Benchmark for PbHfO3 (Pbam)

Bulk modulus
- expt.: 142 GPa (orthorhombic perovskite)
- calculated, PBE0: 129 GPa
- calculated, DFT (PBEsol): 134 GPa
- calculated, HSE06 hybrid DFT: 128 GPa
- calculated, BEEF-vdW: 122 GPa
- calculated, PBE+D3: 129 GPa
- calculated, HSEsol: 142 GPa
- calculated, optB88-vdW: 135 GPa
- calculated, rVV10: 132 GPa
- calculated, DFT-LDA: 147 GPa
- calculated, r2SCAN0: 138 GPa
- calculated, r2SCAN meta-GGA: 135 GPa
- calculated, AM05: 130 GPa
- calculated, DFT (PBE): 118 GPa
- calculated, r2SCAN+D3: 141 GPa

Volume
- expt.: 14.12 Å³/atom (diffraction)
- expt.: 14.10 Å³/atom (100 K, diffraction)
- calculated, r2SCANh: 14.04 Å³/atom
- calculated, DFT (PBE): 14.31 Å³/atom
- calculated, r2SCAN meta-GGA: 14.1 Å³/atom
- calculated, DFT-LDA: 13.52 Å³/atom
- calculated, PBE0: 14.14 Å³/atom
- calculated, AM05: 13.99 Å³/atom
- calculated, HSE06 hybrid DFT: 14.15 Å³/atom
- calculated, RPBE: 14.9 Å³/atom
- calculated, HSE06+D3: 13.75 Å³/atom
- calculated, PBEsol, at 300 K with vibrations, on the crystal relaxed again in that: 14.01 Å³/atom
- calculated, DFT (PBEsol): 13.92 Å³/atom
- calculated, optB86b-vdW: 14.09 Å³/atom
- calculated, LAK: 14.49 Å³/atom
- calculated, BEEF-vdW: 14.53 Å³/atom

Band gap
- expt.: 3.4 eV (perovskite, optical measurement)
- calculated, DFT (PBEsol): 2.63 eV
- calculated, SCAN: 3.05 eV
- calculated, RPBE: 2.95 eV
- calculated, optB88-vdW: 2.69 eV
- calculated, r2SCAN+D3: 3.20 eV
- calculated, revPBE: 2.90 eV
- calculated, DFT (PBE): 2.74 eV
- calculated, r2SCAN meta-GGA: 3.24 eV
- calculated, HSE06@PBE: 3.75 eV
- calculated, HSEsol: 3.75 eV
- calculated, r2SCAN0: 4.92 eV
- calculated, HSE06 hybrid DFT: 3.82 eV
- calculated, vdW-DF-cx: 2.62 eV
- calculated, DFT-LDA: 2.62 eV